{"compound": "C", "space_group": "Fd-3m", "method": "SCC-DFTB (tight binding)", "average volume per atom [Å³ per atom]": 6, "measured": "volume 5.67 Å³/atom (diffraction)"}
{"compound": "tetragonal TiRuPtAl", "space_group": "#119", "method": "r2SCAN meta-GGA", "average DOS within approximately ±0.2 eV of the Fermi level [states/eV per atom]": 0.252, "average band velocity magnitude at EF [10⁵ m/s]": 6.573}
{"compound": "monoclinic SbAs3Te6", "space_group": "#11", "method": "HSEsol", "calculated minimum direct energy gap [eV]": 0.796}
{"compound": "hexagonal WTa3Te8", "space_group": "#187", "system": "under an applied pressure of 4 GPa", "method": "MS0", "average DOS within approximately ±0.4 eV of the Fermi level [states/eV per atom]": 0.573}
{"compound": "trigonal HgInTeI", "space_group": "#156", "system": "+0.8% isotropic strain within the (0001) plane", "method": "HSE06+D3", "calculated minimum direct energy gap [eV]": 1.260, "hole effective mass (harmonic mean over directions) [mₑ]": 0.336, "strain energy [meV atom⁻¹]": 0.751, "mean in-plane stress (negative in compression) [GPa]": 0.397}
{"compound": "trigonal LaDyCu2Si2", "space_group": "#164", "method": "HSE06 hybrid DFT", "remark": "doubtful", "average DOS within approximately ±0.2 eV of the Fermi level [states/eV per atom]": 0.736}
{"compound": "Pd2AlPb", "space_group": "P21/c", "method": "HSE06 hybrid DFT", "heat of formation [eV/atom]": -0.7}
{"compound": "Ir5Co7", "space_group": "P3m1", "method": "r2SCAN meta-GGA", "remark": "not the ground state", "magnetization M [μB per atom]": 1.3}
{"compound": "tetragonal Ta2CoSi2", "space_group": "#127", "method": "r2SCAN meta-GGA", "C33 [GPa]": 262.3, "C44 [GPa]": 123.3, "νH": 0.309, "longitudinal sound velocity vl (polycrystalline) [km s⁻¹]": 5.641, "transverse elastic wave velocity in the polycrystal [km s⁻¹]": 2.966, "Debye characteristic temperature from elastic data [K]": 409.4}
{"compound": "monoclinic Ba4RhAu", "space_group": "#12", "method": "r2SCAN meta-GGA", "heat of formation [eV/atom]": -0.4}
{"compound": "tetragonal Ru7Al", "space_group": "#139", "method": "HSE06 hybrid DFT", "average DOS within approximately ±0.2 eV of the Fermi level [states/eV per atom]": 0.740}
{"compound": "orthorhombic MnIrBi3", "space_group": "#65", "method": "DFT (PBEsol)", "average DOS within approximately ±0.2 eV of the Fermi level [states/eV per atom]": 0.482, "near-EF spin polarization [%]": -5.06, "largest atomic spin magnetic moment [μB]": 3.731}
{"compound": "monoclinic RuAsSe", "space_group": "#4", "system": "+2% isotropic strain within the (001) plane", "method": "B3LYP", "calculated minimum direct energy gap [eV]": 2.316}
{"compound": "orthorhombic Ta3W3Ti2", "space_group": "#71", "method": "DFT (PBEsol)", "average volume per atom [Å³ per atom]": 16}
{"compound": "tetragonal MgLi2SiTe4", "space_group": "#121", "method": "r2SCAN meta-GGA", "average volume per atom [Å³ per atom]": 30}
{"compound": "monoclinic W2SeTe3", "space_group": "#6", "system": "+2.25% isotropic strain within the (001) plane", "method": "r2SCAN+D3(BJ)", "longest W bond length in the first coordination shell [Å]": 2.882, "strain along the (001) plane normal [%]": -2.940}
{"compound": "Ga2AlSb2P", "space_group": "Imm2", "method": "r2SCAN meta-GGA", "hole effective mass (harmonic mean over directions) [mₑ]": 0.160, "arithmetic mean of the Voigt and Reuss shear moduli [GPa]": 39.86, "Young's modulus E in the Hill approximation [GPa]": 99.03, "νH": 0.242, "Vickers hardness predicted by an empirical model [GPa]": 6.019}
{"compound": "orthorhombic C4H5NO3", "space_group": "#19", "method": "rVV10", "calculated minimum direct energy gap [eV]": 4.040}
{"compound": "orthorhombic B4PAsSb2", "space_group": "#25", "method": "PET-MAD-S 1.6 (machine-learned potential)", "bulk modulus K [GPa]": 127}
{"compound": "tetragonal CdSn2Se3", "space_group": "#139", "method": "SCAN", "heat of formation [eV/atom]": -0.4}
{"compound": "rhombohedral Li7TaO6", "space_group": "#146", "system": "sheared by +1.5% between the [0001] and [11-20] axes", "method": "HSE06 hybrid DFT", "calculated minimum direct energy gap [eV]": 6.356, "median optical excitation energy [eV]": 11.31, "strain energy [meV atom⁻¹]": 0.535, "shear component of the stress tensor [GPa]": 1.234}
{"compound": "Ga4AlAs5", "space_group": "I-4", "system": "+1% biaxial strain in the (001) plane", "method": "GFN1-xTB (tight binding)", "lowest ω_opt(Γ) (< 0 if imaginary) [1/cm]": 73.30}
{"compound": "monoclinic Ca2Ag7AuP4", "space_group": "#6", "system": "+1.2% isotropic strain within the (001) plane", "method": "SevenNet-l3i5 (machine-learned potential)", "average volume per atom [Å³ per atom]": 19}
{"compound": "hexagonal In2CN2O2", "space_group": "#194", "method": "DFT (PBEsol)", "εs": 19}